At the DFT (LDA) level, Pb₂CaTeO₆ in C2/m shows a calculated direct band gap of 2.579 eV.
At the LC-ωPBE level, AgHS in Aem2 ((100) biaxial strain, ε = -1.5%) shows a calculated direct band gap of 8.474 eV.
At the DFT-HSE06 level, SrSiF in R3̄m shows a calculated direct band gap of 1.778 eV.
At the DFT-PBEsol level, Sr₆S₅Te in C2/m (using the Ba₆S₅Te cell parameters) shows a calculated direct band gap of 2.469 eV.
According to mTASK, Al₂In₅P₄As₃ in R3m has a calculated direct band gap of 1.720 eV.
At the SCAN0 level, ZnCdSSe in P3m1 ((0001) biaxial strain, ε = -0.8%) shows a calculated direct band gap of 3.111 eV. Experimentally, Cd0.5Zn0.5S0.5Se0.5 (wurtzite, P63mc) has a band gap of 2.43 eV (film, 300 K, optical transmission).
According to DFT-PBEsol, Cu₂InGaS₄ (copper indium gallium sulfide) in I4̄ (under uniaxial strain of +1.5% in the [110] direction) has a calculated direct band gap of 0.369 eV.
At the rVV10 level, HPbSeCl in C2/m ((001) biaxial strain, ε = +3%) shows a calculated direct band gap of 1.673 eV.
According to DD-r2SCANH, Mg₄CdS₄Se in I4̄m2 ((110) biaxial strain, ε = -4.5%) has a calculated direct band gap of 4.549 eV.
At the PBE0-1/3 level, Sb₂S₂Se in R3̄m ((0001) biaxial strain, ε = -0.75%) shows a calculated direct band gap of 1.908 eV. In experiments on Sb2S2Se (alloy, Pnma), the band gap is 1.42 eV (film, optical transmission).
At the HISS level, CO₂ (carbon dioxide) in R3̄c (under 2 GPa pressure) shows a calculated direct band gap of 9.836 eV.
According to RS-DDH, weberite-type TaLa₃O₇ in Cmcm (under uniaxial strain of -1% in the [100] direction) has a calculated direct band gap of 5.690 eV. Measurements on unstrained TaLa3O7 (orthorhombic weberite, Cmcm) find a band gap of 4.6 eV.
At the SCAN level, BaAs in P-6m2 (on the lattice of BaSb) shows a calculated direct band gap of 0.760 eV.
According to DFT-r2SCAN, Zn3In2O6 in R3m (-1.5% biaxial strain in the (0001) plane) has a calculated direct band gap of 1.062 eV. In the lab, unstrained Zn3In2O6 (lamellar, wurtzite-type ZnO slabs interspersed with InO3 lamella, R-3m) shows a band gap of 2.6 eV.
At the DFT-PBEsol level, Cs₂LiSb (cesium lithium antimonide) in F4̄3m shows a calculated direct band gap of 1.202 eV.
At the rSCAN level, rock-salt strontium sulphide (under uniaxial strain of +1.6% in the [111] direction) shows a calculated direct band gap of 3.374 eV. In experiments on unstrained SrS (NaCl type, Fm-3m), the smallest direct gap is 4.83 eV (single crystal, 2 K, direct gap at X point).